SrZn3Sn3 (#166) was studied in DFT (r2SCAN), where its volume equals 24.2 Å³ per atom.

Within DFT (r2SCAN), MgHf2ZrN4 (#74) is found to have a volume of 11.5 Å³ per atom.

Y2CuS4 (#14) was studied in DFT (r2SCAN), where its volume equals 19.8 Å³ per atom.

Within DFT (r2SCAN), YHf3Zr2N6 (#12) is found to have a volume of 12.2 Å³ per atom.

Within r2SCAN+rVV10, RbCuPuCl5 (C2/c) is found to have a volume of 29.5 Å³ per atom.

Sc6BiP2Te3 (#12) was studied in DFT (r2SCAN), where its volume equals 23.4 Å³ per atom.

Within DFT (r2SCAN), Sc4Pb2N (#139) is found to have a volume of 20.9 Å³ per atom.

CdScF5 (#15) was studied in DFT (r2SCAN), where its volume equals 15.1 Å³ per atom.

Within r2SCAN+rVV10, AgHIBr (#160) is found to have a volume of 29.9 Å³ per atom.

When Nb2P (Pmma) is measured, the volume is 15.89 Å³/atom (diffraction). Nb2P (Pmma) was studied in DFT (r2SCAN), where its volume equals 16.0 Å³ per atom.

Within DFT (r2SCAN), Sc3PtSi3 (#62) is found to have a volume of 17.2 Å³ per atom.

Within DFT (r2SCAN), Y3Co2Si2 (#57) is found to have a volume of 18.9 Å³ per atom.

ZrPt2 (I4/mmm) was studied in DFT (r2SCAN), where its volume equals 17.5 Å³ per atom.

Within DFT (r2SCAN), Ca2Ni3SnGe (#51) is found to have a volume of 19.1 Å³ per atom.

Within DFT (r2SCAN), Rb2PbNpO6 (#225) is found to have a volume of 15.5 Å³ per atom.

Mg2ZrPd3 (#123) was studied in DFT (r2SCAN), where its volume equals 16.6 Å³ per atom.

Within DFT (r2SCAN), FePd12In3 (#123) is found to have a volume of 15.6 Å³ per atom.

Within DFT (r2SCAN), CuZn2MnS4 (#121) is found to have a volume of 19.3 Å³ per atom.

Tb5Pd2In4 (#55) was studied in DFT (r2SCAN), where its volume equals 24.4 Å³ per atom.

MgAl2 (P63/mmc) was studied in DFT (r2SCAN), where its volume equals 18.4 Å³ per atom.

Within DFT (r2SCAN), BaLa2Rh9 (#166) is found to have a volume of 18.4 Å³ per atom.

MgIr2Sn2 (Pmmn) was studied in DFT (r2SCAN), where its volume equals 18.8 Å³ per atom.

Within r2SCAN+rVV10, BaPdBiSb (Cmcm) is found to have a volume of 29.2 Å³ per atom.

Nb2AuIn (#139) was studied in DFT (r2SCAN), where its volume equals 18.2 Å³ per atom.

Within DFT (r2SCAN), Ca2Zn3In (#69) is found to have a volume of 22.7 Å³ per atom.

Within r2SCAN+rVV10, K2CaI2Cl2 (#139) is found to have a volume of 35.6 Å³ per atom.

Within r2SCAN+rVV10, Mg2Cd2O3(OH)2 (#164) is found to have a volume of 9.9 Å³ per atom.

Nb3CSe3 (P21/m) was studied in DFT (r2SCAN), where its volume equals 18.0 Å³ per atom.

In the lab, CoO2 (Cm) shows a volume of 10.12 Å³/atom (diffraction). Within r2SCAN+U+rVV10, cobalt(IV) oxide (#12) is found to have a volume of 9.9 Å³ per atom.

FrEuCl3 (#127) was studied in r2SCAN+rVV10, where its volume equals 34.7 Å³ per atom.

Rb4K2Hg2O (#12) was studied in DFT (r2SCAN), where its volume equals 45.9 Å³ per atom.

Within r2SCAN+U, Mn7Ti(PO4)12 (#1) is found to have a volume of 11.5 Å³ per atom.